Calculated properties

1. Ga4GeSb2Te (I-42m), (1 0 2) surface: band alignment (HSE06, as a correction to r2SCAN+rVV10) (remark: about 0.3 eV more on a face of like energy) band-edge overpotential for oxygen evolution χ(O₂) at pH 7 (HSE06) -0.46 eV, lesser of the H₂ and O₂ evolution margins in neutral water at the lowest-energy facet with the HSE06 hybrid functional -0.46 eV
2. Mo11RhSi24 (P1): r2SCANh ΔEf -0.4 eV per atom
3. Ag2CdSiTeS3 (Cm): r2SCAN+rVV10 bulk modulus B0 55 GPa
4. MgAl2GeN4 (I-42m), interstitial Mn: r2SCAN, against HSE06's band edges donor depth below Ec 1.27 eV, acceptor ionisation energy (EA − EV) 4.30 eV, deepest defect level measured from the nearest band edge 1.97 eV
5. La2Pd4Al3 (Cmce), (1 3 0) surface: DFT-r2SCAN surface formation energy 1.2 J/m²
6. NiRu (P4/mmm): DFT-r2SCAN average volume per atom 12 Å^3/atom
7. GdPd3 (Pm-3m): DFT-r2SCAN (remark: the magnetic order is undecided) net spin moment 0.0 Bohr magnetons per atom; vs expt.: saturation moment per atom = 1.75 μB (cubic AuCu3 type, 1.8 K, isothermal magnetisation)
8. In2GeTe (R-3m): DFT-HSE06 calculated band gap 0.0 eV
9. Bi12CoIn3O28 (C2): DFT-r2SCAN ΔEf -1.2 eV per atom
10. ordered Mg0.4Cd0.6Se (Cmc21): DFT-HSE06 calculated min. direct gap 2.31 eV
11. CsBeP (P4/nmm): DFT-r2SCAN formation energy E_f of the most favorable swap defect between two different elements 2.14 eV
12. Pd3Au2Bi (P-3m1), (0001) surface: DFT-r2SCAN surface formation energy 1.1 J/m²
13. AgMg2InS4 (Cm): a search for surface states (r2SCAN+rVV10) (remark: may differ on a face or cut of like energy) calculated band gap narrowing due to unoccupied surface states 0.00 eV, calculated extent of occupied surface states into the band gap 0.00 eV, calculated total in-gap energy width of surface states 0.00 eV
14. Zr2ZnGa3 (Cm): DFT-r2SCAN calculated density 7.33 g/cm³, energy above the convex hull of competing phases 0 meV atom⁻¹, E_coh 4.17 eV per atom, total DOS at the Fermi energy 0.36 per eV per atom
15. CrSn3Ge8Te12 (Cm): r2SCAN+rVV10 calculated band gap 0.0 eV
16. YCuTe2 (P3m1): r2SCAN+rVV10 ΔEf -1.0 eV per atom